crystal	symmetry	system	functional	remark	result	expt.
Bi2InO6Sc	R3	[0001], [11-20] shear strain component = +4.5%	SevenNet-l3i5 (machine-learned potential)	-	energy relative to the unstrained cell 3.831 meV/atom; shear stress 1.879 GPa	-
ordered Hf0.5Zr0.5O2	P21/c	-	DFT-PBEsol	-	static permittivity 30.8	Hf0.5Zr0.5O2 (alloy, Pca21): static permittivity = 36 (10 nm film, 1 kHz, zero bias, oxygen-rich (10 s ozone dose), ferroelectric, small-signal capacitance)
Ag3Al2Cu3	Pmm2	-	PET-OMat-S (machine-learned potential)	-	shear modulus (Hill average) 28.22 GPa; Young's modulus (Hill average) 77.95 GPa	-
ordered Mg0.5Hg0.5Se	P3m1	uniaxial strain ∥ [1-100]: -1.5%	HSE06@PBE	-	calculated smallest direct gap 1.083 eV	-
Al4Cu	R-3m	-	DFT-PBE	-	volume 15.4 Å³ per atom	-
ScInN2	R-3m	-	DFT-PBEsol	-	lowest optical phonon at the zone centre (negative if imaginary) 136.1 cm⁻¹	-
WZr2TiSi4	Pm	on the lattice of HfZr2TiSi4	rVV10	-	density of states within about 0.2 eV of the Fermi level 0.579 states/eV per atom	-
alpha-F2Pb	Pnma	-	rev-vdW-DF2	-	calculated band gap 4.30 eV	F2Pb (phase not stated): band gap = 5.8 eV (300 K)
TiWRu2	P4/mmm	-1.5% biaxial strain in the (001) plane	DFT-PBE	doubtful	energy relative to the unstrained cell 7.721 meV/atom	-
HfNbS4	-	isolated sheet, uniaxially strained by +1.2% along a shortest lattice vector	DFT-PBEsol	-	calculated band gap 0.00 eV	-
BaAlSn	P-6m2	-	PET-MAD-S 1.6 (machine-learned potential)	-	shear modulus (Hill average) 27.15 GPa; Young's modulus (Hill average) 66.71 GPa; elastic constant C11 86.90 GPa; elastic constant C12 27.36 GPa; elastic constant C13 23.12 GPa; elastic constant C33 56.53 GPa	-
Ni6PdPtSi8	Pm	-	MACE-MPA-0 (machine-learned potential)	-	shear modulus (Hill average) 68.57 GPa; Young's modulus (Hill average) 180.1 GPa	-
SiGe	P63/mmc	-	DFT-r2SCAN	-	density of states within about 0.2 eV of the Fermi level 0.342 states/eV per atom; mean Fermi velocity 11.62 10⁵ m/s; shear modulus (Hill average) 33.31 GPa; Young's modulus (Hill average) 87.86 GPa; energy relative to the Imm2 structure 459.4 meV/atom; Poisson's ratio (Hill average) 0.319	-
HfPtS2Se2	P2/m	[001], [010] shear strain component = +3.38%	PBE+D3(BJ)	-	energy relative to the unstrained cell 2.559 meV/atom; shear stress 1.147 GPa	-
B2CrNb2	P4/mbm	-	DFT-PBE	-	volume 11.6 Å³ per atom	-
TiTaGe4	F222	+1% biaxial strain in the (100) plane	AM05	-	density of states within about 0.2 eV of the Fermi level 0.358 states/eV per atom	-
InSbSe3	-	isolated sheet	HSEsol	doubtful	electron affinity 5.13 eV	-
ordered InTe0.25Se0.5S0.25	P3m1	-	PET-MAD-S 1.6+D3(BJ) (machine-learned potential)	-	bulk modulus 29 GPa	-
Al3AsNP	P3m1	biaxially strained by -1% in the (0001) plane	MACE-MPA-0 (machine-learned potential)	-	lowest optical phonon at the zone centre (negative if imaginary) 82.38 cm⁻¹	-
B2PN	-	sheet, -3% biaxial strain in its plane	AM05	-	lowest optical phonon at the zone centre (negative if imaginary) -123.7 cm⁻¹	-
GeN2Zr	P4/mmm	-	DFT-PBEsol	-	volume 11.8 Å³ per atom	-
ordered Ga0.5Al0.5As0.5Sb0.5	P3m1	biaxially strained by -1% in the (0001) plane	rSCAN	-	energy relative to the unstrained cell 2.490 meV/atom; mean in-plane stress, positive in tension -1.452 GPa	-
O3W	P-421m	uniaxial strain ∥ [110]: +1%	HSE06@PBE	-	calculated band gap 3.00 eV	unstrained O3W (P21/c): band gap = 2.7 eV (indirect)
HfN2V	R-3m	-	PET-OMAD-S (machine-learned potential)	-	bulk modulus 260 GPa	-
AlB6P7	R3m	-	revPBE+D3(BJ)	-	volume 12.1 Å³ per atom	-
BIn5N4P2	P3m1	biaxially strained by -2% in the (0001) plane	SevenNet-0+D3(BJ) (machine-learned potential)	-	energy relative to the unstrained cell 5.524 meV/atom; mean in-plane stress, positive in tension -2.678 GPa	-
GeHfLi	I4/mmm	-	vdW-DF2	doubtful: it includes the strain energy of another functional's geometry	energy of formation -0.37 eV per atom	-
C54-Si2Ti	-	uniaxial strain ∥ [100]: -2.4%	DFT (LDA)	-	lattice constant a 4.621 Å; lattice constant b 8.157 Å; lattice constant c 8.485 Å; density 4.321 g/cm³; mean distance to the nearest neighbour 2.503 Å; shortest distance from Si to its first shell of neighbours 2.497 Å	Si2Ti (Fddd): a = 4.8, b = 8.27, c = 8.55 Å (quoted from Rosenkranz and Frommeyer, on the paper's own axes); unstrained Si2Ti (Fddd): density = 4.1 g/cm³
CGeSi4	Imm2	-	GFN1-xTB (tight binding)	-	lowest optical phonon at the zone centre (negative if imaginary) 104.9 cm⁻¹	-
AlAs3Ga2	I-4m2	-	GFN1-xTB (tight binding)	-	elastic constant C44 36.44 GPa; Poisson's ratio (Hill average) 0.294; Vickers hardness (empirical estimate) 4.257 GPa; longitudinal speed of sound in a polycrystal 4.553 km/s; transverse speed of sound in a polycrystal 2.459 km/s; elastic Debye temperature 286.4 K	-
CoNi	P63/mmc	on the lattice of CoCu	DFT-PBEsol	-	density of states within about 0.2 eV of the Fermi level 1.076 states/eV per atom; mean Fermi velocity 3.184 10⁵ m/s; spin polarisation near the Fermi level -71.15 %; largest spin moment on one atom 1.702 μB	unstrained CoNi (Fm-3m): ordered moment = 1.8 μB (for Co, neutron diffraction)
CdSe4Y2	P3m1	pressure: 1 GPa	SevenNet-0 (machine-learned potential)	-	volume 33.7 Å³ per atom	-